{"formula": "lithium titanium nitride Li2TiN2", "sg": "No. 164", "case": "neutral H in an interstitial position (H_i), 45-site supercell", "xc": "DFT-HSE06", "computed largest spacing between adjacent energy levels near the Fermi level [eV]": 0.480, "computed electronic gap between occupied and empty levels [eV]": 0.480, "total magnetization of the cell [μ_B]": 1, "maximum local spin moment [μ_B]": 0.428}
{"formula": "FrCu3S2", "sg": "P-3m1", "case": "neutral Cu interstitial, 36-atom cell", "xc": "DFT-HSE06", "computed largest spacing between adjacent energy levels near the Fermi level [eV]": 1.454, "computed electronic gap between occupied and empty levels [eV]": 0.537, "total magnetization of the cell [μ_B]": 1, "maximum local spin moment [μ_B]": 0.169}
{"formula": "double perovskite MgLa2GeO6", "xc": "DFT-HSE06", "computed largest spacing between adjacent energy levels near the Fermi level [eV]": 6.106, "computed electronic gap between occupied and empty levels [eV]": 6.106}
{"formula": "CuSbS2", "sg": "No. 2", "xc": "HSEsol", "computed largest spacing between adjacent energy levels near the Fermi level [eV]": 1.860, "computed electronic gap between occupied and empty levels [eV]": 1.860, "experiment": "CuSbS2 (Pnma): optical gap 1.5 eV (surface oxidised to antimony oxide, optical measurements)"}
{"formula": "K3BiAs6Se12", "sg": "No. 147", "xc": "AM05", "computed largest spacing between adjacent energy levels near the Fermi level [eV]": 1.449, "computed electronic gap between occupied and empty levels [eV]": 1.449}
{"formula": "Ga7P3As4", "sg": "No. 146", "case": "Bi atom occupying an As lattice site (Bi_As) (site 2 of 2), substituted fraction x = 1/8", "xc": "DFT-r2SCAN", "computed largest spacing between adjacent energy levels near the Fermi level [eV]": 1.218, "computed electronic gap between occupied and empty levels [eV]": 1.218}
{"formula": "cadmium zinc sulfide Cd3Zn4S7", "sg": "No. 8", "xc": "HSE12s", "computed largest spacing between adjacent energy levels near the Fermi level [eV]": 2.725, "computed electronic gap between occupied and empty levels [eV]": 2.725}
{"formula": "M-YTaO4", "sg": "C2/c", "case": "Mo substituting for Ta, 25% Mo", "xc": "HISS", "remark": "doubtful", "computed largest spacing between adjacent energy levels near the Fermi level [eV]": 3.006, "experiment": "undoped YTaO4 (C2/c): optical gap 5.0 eV (single crystal, absorption edge from Tauc plots of polarized transmittance)"}
{"formula": "TiSi3C4", "sg": "P3m1", "xc": "DD-r2SCANH", "computed largest spacing between adjacent energy levels near the Fermi level [eV]": 1.581, "computed electronic gap between occupied and empty levels [eV]": 1.581}
{"formula": "CdZnTe2", "sg": "R3m", "case": "neutral Te-on-Cd antisite (site 4 of 4), 48-atom cell", "xc": "DFT-HSE06", "computed largest spacing between adjacent energy levels near the Fermi level [eV]": 1.462, "computed electronic gap between occupied and empty levels [eV]": 1.462}
{"formula": "NaIBr3", "sg": "No. 2", "case": "S atom occupying a Br lattice site (S_Br) (3-fold site), substituted fraction x = 1/18", "xc": "DFT-r2SCAN", "computed largest spacing between adjacent energy levels near the Fermi level [eV]": 0.881, "computed electronic gap between occupied and empty levels [eV]": 0.695}
{"formula": "ordered Sn0.25Si0.25Ge0.5", "sg": "No. 21", "case": "Pb atom occupying a Si lattice site (Pb_Si) (site 2 of 2), with 16.7% lead", "xc": "DD-RSH-CAM", "remark": "doubtful: the k-mesh, or the interpolation on it, may be too coarse", "computed largest spacing between adjacent energy levels near the Fermi level [eV]": 0.421, "computed electronic gap between occupied and empty levels [eV]": 0.421}